PBEsol gives PdAu$_2$Zn$_2$ (R$\bar{3}$m) (P = 4.5 GPa) a density of states within about 0.2 eV of the Fermi level of 0.219 states/eV per atom. HSE06 predicts that KNa$_2$TlBrCl$_3$ (Pm) (+1.5% (001) biaxial strain) has a lattice constant a of 7.547 Å, a lattice constant b of 4.362 Å, a lattice constant c of 7.537 Å, a density of 3.374 g/cm³, a mean distance to the nearest neighbour of 2.982 Å and a shortest distance from Br to its first shell of neighbours of 3.019 Å. HSE06 gives CdSbO$_2$I (P2$_1$/m) (remark: without LO-TO splitting) a highest zone-center phonon frequency of 576 cm⁻¹. TASK gives SiBiTe$_3$ (P$\bar{3}$1m) a mean electron effective mass of 0.34 electron masses. PET-MAD-S 1.6 (machine-learned potential) gives CaMgSe$_2$ (P4/mmm) a bulk modulus of 57 GPa. PBEsol predicts that Sn$_2$HfGeN$_4$ (Cm) (under uniaxial strain of +1% in the [010] direction) has a lowest optical phonon at the zone centre (negative if imaginary) of 78.17 cm⁻¹, a mean electronic relative permittivity of 9.765 and a long-wavelength refractive index (mean over directions) of 3.125. PET-OMat-S (machine-learned potential) gives ScRh$_3$ (Pm$\bar{3}$m) a formation energy of -0.60 eV per atom. As measured, it has a formation enthalpy of -207 kJ/mol, or -0.536 eV per atom (give or take 0.015, by direct synthesis calorimetry). HSE12s gives CrMoRu (Imma) a longitudinal speed of sound in a polycrystal of 6.616 km/s, a transverse speed of sound in a polycrystal of 3.432 km/s and an elastic Debye temperature of 480.8 K. WC gives δ-Ni$_2$Al$_3$ (P$\bar{3}$m1) a density of states within about 0.4 eV of the Fermi level of 0.283 states/eV per atom. BEEF-vdW gives TiAgAu (I4mm) a computed band gap of 0.00 eV. WC predicts that Pb$_4$STe$_3$ (R$\bar{3}$m) (remark: doubtful: it includes the strain energy of another functional's geometry) has a formation energy of -0.40 eV per atom. PBEsol predicts that Ti$_2$ZrZn$_3$ (P4/mmm) has an elastic constant C44 of 96.17 GPa and a Poisson's ratio (Hill average) of 0.320.